Within PET-MAD-S 1.6 (machine-learned potential), MoAlO2 (space group R-3m) (remark: without LO-TO splitting) is found to have a highest Γ-point phonon frequency of 713 cm^-1.

Within PET-OMAD-S (machine-learned potential), B2 PdCu (space group Pm-3m) is found to have a K0 of 168 GPa.

Within HSE06+BSE, Lu6TeO12 (space group R-3) is found to have an index of refraction n at a wavelength of 589 nm accounting for electron-hole attraction of 1.989.

Within vdW-DF-C09, ZrNiGeAs (space group P4/nmm) (pressurized to 8 GPa) is found to have a magnetic moment per atom of 0.1 μB per atom.

Within HSE, AlIn4P3Sb2 (space group Imm2) (pressurized to 2 GPa) is found to have a lattice constant a of 4.238 Å, a unit-cell edge length b of 4.266 Å, a lattice parameter c of 30.01 Å, a ρ_calc of 5.035 g/cc, a mean distance to the closest neighbouring atom of 2.573 Å and a distance from phosphorus to the closest atom in its first coordination shell of 2.434 Å.

Within r²SCAN, Ga6PAs5 (space group Cm) (-2% biaxial strain in the (010) plane) is found to have a strain energy Es of 9.893 meV atom⁻¹ and a mean in-plane normal stress in the tension-positive convention of -3.532 GPa.

Within PBEsol+DMFT, ZrMoSeTe3 (space group P3m1) (sheared by +2.25% between the [11-20] and [0001] axes) is found to have a long-time d-shell moment in the paramagnet (maximum over sites) of 0.071 Bohr magnetons, an instantaneous d-shell moment (maximum over sites) of 1.811 Bohr magnetons and a quasiparticle mass renormalization of 1.023.

CO2 (space group Pnma) was studied in r2SCAN+D3(BJ), where its me* equals 0.76 m0.

Within MACE-MPA-0 (machine-learned potential), Ni2TiB4 (space group Immm) is found to have a frequency of the lowest Γ-point optical mode (negative values denote imaginary frequencies) of 156.0 cm^-1.

Y4SrSe5 (space group R-3m) was studied in r²SCAN, where its electronic DOS in a window of about ±0.2 eV centered on the Fermi energy equals 0.378 states/eV per atom.

Ag2CuFr3As2 (space group C2/m) was studied in HSE, where its me* equals 0.23 m0.

BaCaSn2O6 (space group Amm2) was studied in r²SCAN, where its me* equals 0.22 m0.

AcRuCoO6 (space group P-31m) was studied in r²SCAN, where its ρ_calc equals 6.775 g/cc, its mean distance to the closest neighbouring atom equals 1.959 Å, its lattice constant a equals 5.093 Å and its lattice parameter c equals 10.54 Å.

Within r²SCAN, CoVSi (space group Pnma) (under biaxial strain of +1% in the (010) plane) is found to have a longest Si–neighbour distance in the first coordination sphere of 2.533 Å and a strain perpendicular to the (010) plane of -1.058 %.

Within r²SCAN, Ni2PtCoSi4 (space group Amm2) (ordered Amm2 structure with 60% unlike-atom pairs) is found to have a ρ_calc of 8.357 g/cc, a mean distance to the closest neighbouring atom of 2.299 Å, a lattice constant a of 5.182 Å, a unit-cell edge length b of 5.182 Å and a lattice parameter c of 14.32 Å.

Y4AsP2Sb (space group P2/m) was studied in GGA-PBEsol, where its volume equals 24 Å3/atom.

As measured, unstrained HgSe (F-43m) has a shear modulus of 14.8 GPa (isotropic average of measured elastic constants). HgSe (space group R3m) (on the lattice of CdSe) was studied in r²SCAN, where its Voigt–Reuss–Hill shear modulus equals 12.41 GPa, its Young's modulus (Voigt–Reuss–Hill average) equals 34.70 GPa, its elastic stiffness c11 equals 75.01 GPa, its elastic stiffness c12 equals 51.41 GPa, its elastic stiffness c13 equals 43.20 GPa and its elastic stiffness c33 equals 85.29 GPa.

Bi2SnHf6 (space group P-62m) (uniaxially strained by +3% along [0001], zero transverse strain) was studied in HISS, where its electronic DOS in a window of about ±0.2 eV centered on the Fermi energy equals 0.296 states/eV per atom.

Within r²SCAN, TaTiNb5Pd (space group Immm) (+2.4% uniaxial strain along [100]) is found to have a volume of 17 Å3/atom.

Pt5S3Se6Te (space group P3m1) (+2.25% (0001) biaxial strain, out-of-plane dimension fixed) was studied in HSE06+D3(BJ), where its calculated Eg equals 0.0 eV.

Ni2Pt (space group P-3m1) was studied in WC, where its volume equals 12 Å3/atom.

When unstrained GaLi3N2 (cubic, Ia-3) is measured, the band gap is 4.15 eV. GaLi3N2 (space group Ia-3) (under biaxial strain of -1% in the (110) plane) was studied in DD-RSH-CAM+SOC, where its calculated Eg equals 4.5 eV.

Sn4SSe2Te (space group P4/mmm) was studied in r²SCAN, where its formation energy from the elements equals -0.3 eV atom⁻¹.

Within r2SCAN+rVV10, C16H4F6P2Se2 (space group P-1) (remark: doubtful: the cell isn't fully relaxed) is found to have a calculated Eg of 1.5 eV.